First-principles data

Q: What does PET-OMAD-S (machine-learned potential) give for Al4NAs2P (space group I-4, tetragonal) (remark: without LO-TO splitting)?
A: The top optical phonon is 572 cm⁻¹.

Task: estimate the PBEsol+D3 result for wurtzite-stannite Ag2ZnSiS4.
Answer: volume 19.5 Å³ per atom

Task: estimate the r2SCAN meta-GGA result for Zr4LiZn3 (space group P4/mmm, tetragonal).
Answer: density 6.375 g/cm³, mean distance to the nearest neighbour 2.870 Å, lattice constant a 3.310 Å, lattice constant c 13.50 Å and mean distance from the Li site to its 8 nearest neighbours 2.909 Å

Task: estimate the r2SCAN+D3(BJ) result for LiYI4 (space group C2/m, monoclinic) (remark: without LO-TO splitting).
Answer: top optical phonon 235 cm⁻¹

Task: estimate the SevenNet-l3i5+D3(BJ) (machine-learned potential) result for BeZnS2 (space group Pmn21, orthorhombic).
Answer: elastic Debye temperature 440.4 K

Task: estimate the DFT (PBEsol) result for BaGa4 (space group I4/mmm).
Answer: resistivity times mean free path, ρλ (along c) 27.41 10⁻¹⁶ Ω m²

Q: What does r2SCAN meta-GGA give for WMo (space group R3, rhombohedral)?
A: The resistivity at 300 K is 16.6 μΩ cm.

Task: estimate the DFT (PBEsol) result for SrCd2Ge2 (space group I4/mmm, tetragonal).
Answer: lattice constant a 4.459 Å, lattice constant c 11.69 Å, density 6.543 g/cm³ and mean distance to the nearest neighbour 2.801 Å
When SrCd2Ge2 (I4/mmm) is measured, a = 4.56, c = 11.63 Å (diffraction) and the density is 6.28 g/cm³ (ThCr2Si2 type, X-ray density, X-ray diffraction).